At the r2SCAN level, Ba$_2$Ru$_2$As$_2$N in C2/m, monoclinic (remark: metallic, and in good metals electrons carry most of the heat) shows an electronic thermal conductivity κ$_e$ at 300 K estimated using the Wiedemann-Franz law of 8.9 W/m-K, a bulk modulus divided by modulus of rigidity of 1.93, a P-wave velocity V$_P$ of 4.24 km/s, a transverse sound velocity of 2.35 km/s, an average sound speed v$_{avg}$ of 2.62 km/s, a Θ$_D$ of 279 K and an amorphous limit of the lattice thermal conductivity of 0.64 W/m-K.
When Rh (Fm-3m) is measured, the longitudinal speed of sound is 6190 m/s, or 6.19 km/s, the transverse speed of sound is 3470 m/s, or 3.47 km/s and the Debye temperature is 480 K (compiled low-temperature limit). According to r2SCAN, Rh in P6$_3$/mmc, hexagonal (remark: metallic, and in good metals electrons carry most of the heat) has an electronic thermal conductivity κ$_e$ at 300 K estimated using the Wiedemann-Franz law of 92 W/m-K, a bulk modulus divided by modulus of rigidity of 1.98, a P-wave velocity V$_P$ of 6.16 km/s, a transverse sound velocity of 3.39 km/s, an average sound speed v$_{avg}$ of 3.77 km/s, a Θ$_D$ of 469 K and an amorphous limit of the lattice thermal conductivity of 1.3 W/m-K.
According to r2SCAN, Ca4Pd5P5 in Cmcm (remark: metallic, and in good metals electrons carry most of the heat) has an electronic thermal conductivity at 300 K from the Wiedemann–Franz law (PBEsol) of 15 W/m-K, a bulk modulus divided by modulus of rigidity of 2.38, a P-wave velocity V$_P$ of 5.37 km/s, a transverse sound velocity of 2.78 km/s, an average sound speed v$_{avg}$ of 3.12 km/s, a Θ$_D$ of 350 K and an amorphous limit of the lattice thermal conductivity of 0.87 W/m-K.
According to r2SCAN, LaAuGa$_3$ in I4mm, tetragonal (remark: metallic, and in good metals electrons carry most of the heat) has an electronic thermal conductivity κ$_e$ at 300 K estimated using the Wiedemann-Franz law of 33 W/m-K, a bulk modulus divided by modulus of rigidity of 2.22, a P-wave velocity V$_P$ of 4.02 km/s, a transverse sound velocity of 2.13 km/s, an average sound speed v$_{avg}$ of 2.39 km/s, a Θ$_D$ of 259 K and an amorphous limit of the lattice thermal conductivity of 0.62 W/m-K.
According to r2SCAN, Zr$_6$PtSb$_2$ in P-62m, hexagonal (remark: metallic, and in good metals electrons carry most of the heat) has an electronic thermal conductivity κ$_e$ at 300 K estimated using the Wiedemann-Franz law of 15 W/m-K, a bulk modulus divided by modulus of rigidity of 1.95, a P-wave velocity V$_P$ of 5.05 km/s, a transverse sound velocity of 2.79 km/s, an average sound speed v$_{avg}$ of 3.11 km/s, a Θ$_D$ of 330 K and an amorphous limit of the lattice thermal conductivity of 0.75 W/m-K.
According to r2SCAN, SrAg$_2$InGa in Imm2, orthorhombic (remark: metallic, and in good metals electrons carry most of the heat) has an electronic thermal conductivity κ$_e$ at 300 K estimated using the Wiedemann-Franz law of 38 W/m-K, a bulk modulus divided by modulus of rigidity of 3.15, a P-wave velocity V$_P$ of 3.44 km/s, a transverse sound velocity of 1.62 km/s, an average sound speed v$_{avg}$ of 1.83 km/s, a Θ$_D$ of 190 K and an amorphous limit of the lattice thermal conductivity of 0.45 W/m-K.
At the r2SCAN level, WMoIrPt in Pmmm (remark: metallic, and in good metals electrons carry most of the heat) shows an electronic thermal conductivity κ$_e$ at 300 K estimated using the Wiedemann-Franz law of 52 W/m-K, a bulk modulus divided by modulus of rigidity of 1.74, a P-wave velocity V$_P$ of 5.61 km/s, a transverse sound velocity of 3.20 km/s, an average sound speed v$_{avg}$ of 3.56 km/s, a Θ$_D$ of 430 K and an amorphous limit of the lattice thermal conductivity of 1.1 W/m-K.
At the r2SCAN level, MgAuSb in F-43m, cubic (remark: metallic, and in good metals electrons carry most of the heat) shows an electronic thermal conductivity κ$_e$ at 300 K estimated using the Wiedemann-Franz law of 26 W/m-K, a bulk modulus divided by modulus of rigidity of 2.80, a P-wave velocity V$_P$ of 3.74 km/s, a transverse sound velocity of 1.84 km/s, an average sound speed v$_{avg}$ of 2.07 km/s, a Θ$_D$ of 217 K and an amorphous limit of the lattice thermal conductivity of 0.52 W/m-K.
At the r2SCAN level, PdPtAgAl in P4mm (remark: metallic, and in good metals electrons carry most of the heat) shows an electronic thermal conductivity κ$_e$ at 300 K estimated using the Wiedemann-Franz law of 180 W/m-K, a bulk modulus divided by modulus of rigidity of 2.73, a P-wave velocity V$_P$ of 4.48 km/s, a transverse sound velocity of 2.22 km/s, an average sound speed v$_{avg}$ of 2.49 km/s, a Θ$_D$ of 300 K and an amorphous limit of the lattice thermal conductivity of 0.81 W/m-K.
According to r²SCAN+rVV10, Sc$_2$SbTe in P4/mmm, tetragonal (remark: metallic, and in good metals electrons carry most of the heat) has a r²SCAN Wiedemann-Franz electronic thermal conductivity κ$_{el}$ at 300 K of 28 W/m-K, a bulk modulus divided by modulus of rigidity of 1.69, a P-wave velocity V$_P$ of 4.80 km/s, a transverse sound velocity of 2.76 km/s, an average sound speed v$_{avg}$ of 3.06 km/s, a Θ$_D$ of 312 K and an amorphous limit of the lattice thermal conductivity of 0.67 W/m-K.
At the r2SCAN level, ZrNbZn$_6$ in P4/mmm, tetragonal (remark: metallic, and in good metals electrons carry most of the heat) shows an electronic thermal conductivity κ$_e$ at 300 K estimated using the Wiedemann-Franz law of 26 W/m-K, a bulk modulus divided by modulus of rigidity of 1.91, a P-wave velocity V$_P$ of 5.15 km/s, a transverse sound velocity of 2.86 km/s, an average sound speed v$_{avg}$ of 3.19 km/s, a Θ$_D$ of 379 K and an amorphous limit of the lattice thermal conductivity of 0.97 W/m-K.
According to r2SCAN, NiAl$_3$ in Pnma, orthorhombic (remark: metallic, and in good metals electrons carry most of the heat) has an electronic thermal conductivity κ$_e$ at 300 K estimated using the Wiedemann-Franz law of 53 W/m-K, a bulk modulus divided by modulus of rigidity of 1.71, a P-wave velocity V$_P$ of 7.44 km/s, a transverse sound velocity of 4.26 km/s, an average sound speed v$_{avg}$ of 4.73 km/s, a Θ$_D$ of 581 K and an amorphous limit of the lattice thermal conductivity of 1.5 W/m-K.
According to r2SCAN, Ni7Ge in Fm-3m (remark: metallic, and in good metals electrons carry most of the heat) has an electronic thermal conductivity at 300 K from the Wiedemann–Franz law (PBEsol) of 79 W/m-K, a bulk modulus divided by modulus of rigidity of 2.20, a P-wave velocity V$_P$ of 6.02 km/s, a transverse sound velocity of 3.20 km/s, an average sound speed v$_{avg}$ of 3.58 km/s, a Θ$_D$ of 482 K and an amorphous limit of the lattice thermal conductivity of 1.4 W/m-K.
At the r2SCAN level, La2CuAu in Amm2 (remark: metallic, and in good metals electrons carry most of the heat) shows an electronic thermal conductivity κ$_e$ at 300 K estimated using the Wiedemann-Franz law of 20 W/m-K, a bulk modulus divided by modulus of rigidity of 4.57, a P-wave velocity V$_P$ of 3.05 km/s, a transverse sound velocity of 1.25 km/s, an average sound speed v$_{avg}$ of 1.42 km/s, a Θ$_D$ of 142 K and an amorphous limit of the lattice thermal conductivity of 0.35 W/m-K.
At the r2SCAN level, Pd$_2$In in Pnma, orthorhombic (remark: metallic, and in good metals electrons carry most of the heat) shows an electronic thermal conductivity κ$_e$ at 300 K estimated using the Wiedemann-Franz law of 68 W/m-K, a bulk modulus divided by modulus of rigidity of 3.83, a P-wave velocity V$_P$ of 4.24 km/s, a transverse sound velocity of 1.87 km/s, an average sound speed v$_{avg}$ of 2.11 km/s, a Θ$_D$ of 246 K and an amorphous limit of the lattice thermal conductivity of 0.68 W/m-K.
At the r2SCAN level, CaMg$_5$Ga$_2$ in Immm, orthorhombic (remark: metallic, and in good metals electrons carry most of the heat) shows an electronic thermal conductivity κ$_e$ at 300 K estimated using the Wiedemann-Franz law of 48 W/m-K, a bulk modulus divided by modulus of rigidity of 1.85, a P-wave velocity V$_P$ of 5.21 km/s, a transverse sound velocity of 2.92 km/s, an average sound speed v$_{avg}$ of 3.25 km/s, a Θ$_D$ of 340 K and an amorphous limit of the lattice thermal conductivity of 0.76 W/m-K.